Simulation summary

Compound & Space group & Case & Theory & Remark & Volume [A^3/atom] & experiment \\
\hline
BaZrSe2 & P63/mmc & - & MS1 & - & 26.4 & - \\
NaFeO3 & R-3 & - & DFT (r2SCAN) & - & 10.9 & - \\
Hf3NbC2N2 & Cmmm & - & DFT (LDA) & - & 11.4 & - \\
Au$_5$Ca & P6/mmm, no. 191 & - & PET-OMAD-S (machine-learned potential) & - & 20.0 & - \\
CaO & P63/mmc & +1.5% biaxial strain in the (0001) plane & DFT (r2SCAN) & - & 14.1 & unstrained CaO (Fm-3m): volume = 13.92 Å³/atom (300 K, diffraction) \\
NiCu4 & C2/m & - & hybrid DFT (HSE06) & - & 11.6 & - \\
GaInMg$_3$O$_6$ & R3m, no. 160 & - & MACE-MPA-0 (machine-learned potential) & - & 12.2 & - \\
Mo$_2$Rh & Cmme, no. 67 & - & DFT (r2SCAN) & - & 15.1 & - \\
Si2CGe & P3m1 & +2.4% biaxial strain in the (0001) plane & GFN1-xTB (tight binding) & - & 17.2 & - \\
Cl$_3$Sn & C2/m, no. 12 & at 4 GPa & PET-OMAD-S+D3(BJ) (machine-learned potential) & doubtful: the cells may differ in a second way, such as a distortion that only some of them made, so their differences needn't come from the stated change & 23.5 & - \\
C$_4$Mo$_2$SiTi & P3m1, no. 156 & - & BEEF-vdW & - & 12.5 & - \\
As$_2$La$_3$Te & Immm, no. 71 & - & DFT (r2SCAN) & - & 31.2 & - \\
FSSr & C2/m, no. 12 & - & SOGGA & - & 18.8 & - \\
AlAsBi$_4$Ga$_4$ & R3m, no. 160 & - & PET-OMAD-S (machine-learned potential) & - & 29.9 & - \\
Cl$_3$Cs$_2$Tl & Immm, no. 71 & +1.5% biaxial strain in the (001) plane & PET-OMAD-S+D3(BJ) (machine-learned potential) & - & 36.2 & - \\
Mg$_3$Y & Pm-3m, no. 221 & - & DFT (r2SCAN) & - & 25.4 & - \\
Al$_3$CoNiRu & P4mm, no. 99 & +2% biaxial strain in the (110) plane & rMS-RPBEl & - & 12.7 & - \\
Ag$_3$La$_4$Pd$_2$Zn$_3$ & Fmm2, no. 42 & - & SCAN+rVV10 & - & 22.9 & - \\
HfTi2C3 & P-3m1 & at 10 GPa & PET-MAD-S 1.6 (machine-learned potential) & - & 12.5 & - \\
Ag$_3$LaNi$_2$ & P6/mmm, no. 191 & - & BLYP & - & 19.8 & - \\
ordered Mg$_{0.8}$Zn$_{0.2}$Se & R-3m, no. 166 & - & DFT-PBEsol & - & 19.8 & - \\
Br$_6$HfLi$_2$ & R-3, no. 148 & - & DFT-PBEsol & - & 27.0 & - \\
As$_3$CuPb$_2$ & Cc, no. 9 & - & DFT-PBEsol & - & 27.0 & - \\
CNNb$_2$Ta$_2$ & P3m1, no. 156 & - & HSE12s+SOC & - & 13.5 & - \\